Calculated properties

We ran PBE+D3(BJ) on trigonal ZrSSe [P3m1, #156] (lattice parameters set to SnSSe values) and found that its G_VRH is 21.08 GPa, its isotropic Young's modulus in the Voigt–Reuss–Hill (VRH) scheme is 52.18 GPa, its elastic modulus C11 is 111.1 GPa, its elastic modulus C12 is 20.97 GPa and its elastic modulus C13 is 9.58 GPa. When tetragonal InAl2Bi3 [I-4m2, #119] is calculated with DFT-PBEsol (remark: doubtful), the G_VRH is 18.24 GPa, the isotropic Young's modulus in the Voigt–Reuss–Hill (VRH) scheme is 47.58 GPa, the elastic modulus C11 is 66.45 GPa, the elastic modulus C12 is 24.08 GPa, the elastic modulus C13 is 31.46 GPa and the elastic modulus C33 is 57.34 GPa. We ran Buckingham (force field) on anatase titania and found that its G_VRH is 58.64 GPa, its isotropic Young's modulus in the Voigt–Reuss–Hill (VRH) scheme is 158.4 GPa and its energy per atom referenced to the C2/m structure is -53.23 meV atom⁻¹. Experimentally, TiO2 (phase not stated) has a shear modulus of 113.54 GPa (single crystal, 298 K). Experimentally, TiO2 (tetragonal) has a Young's modulus of 283 GPa. When fluorite-type PtSn2 [Fm-3m, #225] is calculated with CHGNet 0.3.0 (machine-learned potential), the G_VRH is 3.33 GPa, the isotropic Young's modulus in the Voigt–Reuss–Hill (VRH) scheme is 9.88 GPa, the elastic modulus C11 is 109.9 GPa, the elastic modulus C12 is 86.16 GPa, the elastic modulus C44 is 0.87 GPa and the νH is 0.482. We ran MACE-MPA-0 (machine-learned potential) on trigonal Sr3GeTe [P3m1, #156] and found that its G_VRH is 11.48 GPa, its isotropic Young's modulus in the Voigt–Reuss–Hill (VRH) scheme is 30.26 GPa, its elastic modulus C11 is 46.79 GPa, its elastic modulus C12 is 32.62 GPa, its elastic modulus C13 is 15.34 GPa and its elastic modulus C33 is 37.35 GPa. When cubic tetramanganese nitride [Pm-3m, #221] is calculated with SevenNet-l3i5 (machine-learned potential), the G_VRH is 87.62 GPa, the isotropic Young's modulus in the Voigt–Reuss–Hill (VRH) scheme is 225.6 GPa, the elastic modulus C11 is 402.0 GPa, the elastic modulus C12 is 64.00 GPa and the elastic modulus C44 is 54.61 GPa. When C15 HfZn2 [Fd-3m, #227] is calculated with PET-OMat-S (machine-learned potential), the G_VRH is 65.03 GPa, the isotropic Young's modulus in the Voigt–Reuss–Hill (VRH) scheme is 163.1 GPa, the elastic modulus C11 is 190.2 GPa, the elastic modulus C12 is 70.31 GPa, the elastic modulus C44 is 68.65 GPa and the νH is 0.254. When cubic CdZn3O4 [P-43m, #215] is calculated with MACE-MPA-0 (machine-learned potential), the G_VRH is 32.87 GPa, the isotropic Young's modulus in the Voigt–Reuss–Hill (VRH) scheme is 90.09 GPa, the elastic modulus C11 is 138.4 GPa, the elastic modulus C12 is 104.6 GPa, the elastic modulus C44 is 51.20 GPa and the νH is 0.370. When trigonal HfVAlC [P3m1, #156] (50% unlike-species pairs, P3m1 ordering) is calculated with MACE-MPA-0 (machine-learned potential), the G_VRH is 87.23 GPa, the isotropic Young's modulus in the Voigt–Reuss–Hill (VRH) scheme is 218.6 GPa, the highest Gamma-point phonon wavenumber of the calculated cell is 539.1 cm^-1 and the energy difference ΔE with respect to the P-3m1 arrangement having 0% dissimilar-atom pairs is 10.45 meV atom⁻¹. When α-germanium monotelluride [R3m, #160] is calculated with PET-OMAD-S (machine-learned potential), the G_VRH is 27.52 GPa, the isotropic Young's modulus in the Voigt–Reuss–Hill (VRH) scheme is 67.17 GPa, the elastic modulus C11 is 88.27 GPa, the elastic modulus C12 is 20.10 GPa, the elastic modulus C13 is 27.53 GPa and the elastic modulus C33 is 46.53 GPa. Experimentally, it has a shear modulus of 23.4 GPa (ultrasonic pulse-echo time of flight) and a Young's modulus of 58.5 GPa (rhombohedral, ceramic, 300 K, derived from ultrasonic sound velocities). When orthorhombic MgLaLuGe2 [Cmmm, #65] is calculated with SevenNet-l3i5 (machine-learned potential), the G_VRH is 31.02 GPa, the isotropic Young's modulus in the Voigt–Reuss–Hill (VRH) scheme is 80.82 GPa, the νH is 0.303, the speed of sound (longitudinal, polycrystalline) is 4.020 km s⁻¹, the polycrystalline transverse sound velocity is 2.139 km s⁻¹ and the elastic Debye temperature θD is 247.8 K. When tetragonal In2ScAlO6 [P4/mmm, #123] is calculated with MACE-MPA-0 (machine-learned potential), the G_VRH is 52.25 GPa, the isotropic Young's modulus in the Voigt–Reuss–Hill (VRH) scheme is 138.9 GPa, the elastic modulus C11 is 213.5 GPa, the elastic modulus C12 is 125.2 GPa, the elastic modulus C13 is 75.55 GPa and the elastic modulus C33 is 241.1 GPa. When C15 ScAl2 [Fd-3m, #227] is calculated with PET-OMAD-S (machine-learned potential), the G_VRH is 60.30 GPa, the isotropic Young's modulus in the Voigt–Reuss–Hill (VRH) scheme is 144.7 GPa, the elastic modulus C11 is 167.9 GPa, the elastic modulus C12 is 36.33 GPa, the elastic modulus C44 is 56.89 GPa and the νH is 0.199. We ran DFT-PBE on zinc-blende ScN [F-43m] and found that its G_VRH is 45.07 GPa, its isotropic Young's modulus in the Voigt–Reuss–Hill (VRH) scheme is 122.2 GPa, its E − E_rocksalt is 303.2 meV atom⁻¹, its νH is 0.355 and its speed of sound (longitudinal, polycrystalline) is 7.753 km s⁻¹. When FeB-type titanium monosilicide is calculated with PET-MAD-S 1.6 (machine-learned potential), the G_VRH is 94.81 GPa, the isotropic Young's modulus in the Voigt–Reuss–Hill (VRH) scheme is 231.3 GPa, the νH is 0.220, the speed of sound (longitudinal, polycrystalline) is 7.876 km s⁻¹, the polycrystalline transverse sound velocity is 4.721 km s⁻¹ and the elastic Debye temperature θD is 633.0 K. Experimentally, it has a Young's modulus of 214.84 GPa. When rhombohedral perovskite potassium niobium oxide is calculated with DFT-PBEsol, the G_VRH is 46.63 GPa, the isotropic Young's modulus in the Voigt–Reuss–Hill (VRH) scheme is 125.3 GPa, the νH is 0.343, the speed of sound (longitudinal, polycrystalline) is 6.474 km s⁻¹, the polycrystalline transverse sound velocity is 3.164 km s⁻¹ and the elastic Debye temperature θD is 451.9 K.